First-principles data

We ran r2SCAN+rVV10 on orthorhombic Hg2 Se2 Te1 Zn1 (Cmc21, no. 36) and found that its cell volume per atom is 28.4 Å³ per atom.
We ran r²SCAN on cubic In1 Mg3 N1 (Pm-3m, no. 221) and found that its cell volume per atom is 16.6 Å³ per atom.
When Y2MnIr3 (P63/mmc) is calculated with r²SCAN, the cell volume per atom is 17.8 Å³ per atom.
We ran r2SCAN+rVV10 on monoclinic Ca7 Cu1 O12 Pt2 (C2, no. 5) and found that its cell volume per atom is 12.4 Å³ per atom. Measurements on it find a volume of 12.37 Å³/atom (diffraction).
When orthorhombic Au5 Cd1 Sc6 (Cmmm, no. 65) is calculated with r²SCAN, the cell volume per atom is 19.7 Å³ per atom.
We ran r²SCAN on Li5Cu2Fe5O12 (C2) and found that its cell volume per atom is 9.2 Å³ per atom.
When tetragonal Nb1 O4 Ta1 (I41, no. 80) is calculated with r²SCAN, the cell volume per atom is 11.7 Å³ per atom.
We ran r²SCAN on tetragonal Fe2 Sc1 Si2 (I4/mmm, no. 139) and found that its cell volume per atom is 14.4 Å³ per atom. In the lab, Fe2 Sc1 Si2 (Pbcm) shows a volume of 13.44 Å³/atom (diffraction).
When Ruddlesden-Popper Ba3Zr2S7 (I4/mmm, no. 139) is calculated with r2SCAN+rVV10, the cell volume per atom is 26.6 Å³ per atom. In experiments on Ba3Zr2S7 (I4/mmm), the volume is 26.55 Å³/atom (295 K, diffraction).
We ran r2SCAN+rVV10 on hexagonal Ge1 N2 Y3 (P63/mmc, no. 194) and found that its cell volume per atom is 17.5 Å³ per atom.
When hexagonal In1 Sn2 Sr2 Zn1 (P63/mmc, no. 194) is calculated with r²SCAN, the cell volume per atom is 31.0 Å³ per atom.
We ran HSE06 on Sc3VO6 (R-3) and found that its cell volume per atom is 11.4 Å³ per atom.
We ran r2SCAN+U+rVV10 on triclinic O13 Si4 V4 (P-1, no. 2) and found that its cell volume per atom is 11.1 Å³ per atom.
We ran r²SCAN on tetragonal Hf1 N2 Ti1 (P4/mmm, no. 123) and found that its cell volume per atom is 10.7 Å³ per atom.
We ran HSE06 on rhombohedral magnesium zirconium trioxide (R3c, no. 161) and found that its cell volume per atom is 11.4 Å³ per atom.
We ran r2SCAN+rVV10 on Cs2LiBr3 (Cmcm) and found that its cell volume per atom is 35.3 Å³ per atom.
When monoclinic Co2 Sc3 (C2/m, no. 12) is calculated with r²SCAN, the cell volume per atom is 18.1 Å³ per atom.
We ran r²SCAN on monoclinic Au3 Ba6 In1 (P21/m, no. 11) and found that its cell volume per atom is 43.3 Å³ per atom.
When monoclinic Ba2 Co1 Ni4 Si4 (C2/m, no. 12) is calculated with r²SCAN, the cell volume per atom is 18.2 Å³ per atom.
When trigonal Fe3 Ga1 Si2 (P-3m1, no. 164) is calculated with r²SCAN, the cell volume per atom is 10.6 Å³ per atom.
We ran r²SCAN on orthorhombic Al1 Co1 Sc1 (Cmcm, no. 63) and found that its cell volume per atom is 15.5 Å³ per atom.
When tetragonal Ni11 Zr9 (I4/m, no. 87) is calculated with r²SCAN, the cell volume per atom is 15.9 Å³ per atom. As measured, Ni11 Zr9 (I4/m) has a volume of 16.13 Å³/atom (diffraction).
We ran r²SCAN on orthorhombic B4 Cr1 Th1 (Pbam, no. 55) and found that its cell volume per atom is 10.8 Å³ per atom. When it is measured, the volume is 10.76 Å³/atom (diffraction).
We ran r²SCAN on monoclinic Al7 Ca2 (C2/m, no. 12) and found that its cell volume per atom is 20.2 Å³ per atom.